rutile GeO2, +4.5% shear strain between [001] and [110] by SOGGA11 → ε_s 15; vs measured: unstrained GeO2 (P42/mnm): static permittivity = 14.5 (single crystal, in the basal plane, infrared reflectance)